B2 CuZn | DFT (LDA) | longitudinal acoustic velocity (vL) 4.79 km s⁻¹ | shear-wave speed 2.08 km s⁻¹ | Debye temperature θD 265 K; vs experiment: Debye temperature = 299 K
AgTe (Pnma), on the r2SCAN+rVV10 structure | HISS | computed min. direct gap 1.09 eV; vs experiment: band gap = 0.73 eV (orthorhombic)
alpha-CdSO₄ | revPBE | computed min. direct gap 3.06 eV
tetragonal CdP₂ | DFT (LDA) | E_form -0.1 eV/atom
La₃Si₂ (P4/mbm) | revPBE | E_form -0.6 eV/atom
EuF2 (Fm-3m) | r2SCAN0 | bulk modulus B 78 GPa; vs experiment: bulk modulus = 64.4 GPa (fluorite, single crystal, 300 K, adiabatic, from single-crystal constants, ultrasonic pulse)
vaesite (NiS₂) | DFT-HSE06 | computed bandgap energy 2.3 eV; vs experiment: band gap = 0.3 eV (cubic pyrite, 300 K, optical studies)
GdRh (Pm3̄m) | DFT-r2SCAN | lattice constant a 3.456 Å; vs experiment: a = 3.442 Å (CsCl type)
BeAlSiO4(OH) (P21/c) | PBE+D3 | atomic volume 9 Å^3/atom; vs experiment: volume = 8.67 Å³/atom (diffraction)
L21 Ni₂VGa | BEEF-vdW, with its ensemble's spread | E_form -0.3 eV/atom
B1 HfC | AM05 | elastic stiffness coefficient c33 552 GPa | elastic stiffness coefficient c44 173 GPa | elastic stiffness coefficient c66 173 GPa; vs experiment: C44 = 180 GPa
NdVO₄ (I4₁/amd) | HSE06+D3 | E_form -3.1 eV/atom
InBr₃ (C2/m) | HSEsol | computed bandgap energy 3.9 eV
La₄Cu₆MnS₁₀ (P1̄) | DFT-HSE06 | computed bandgap energy 2.5 eV
B2 ZrCo | r2SCANh | lattice constant a 3.231 Å; vs experiment: a = 3.197 Å (B2)
ScCl3 (R-3) | DFT-HSE06 | computed min. direct gap 5.52 eV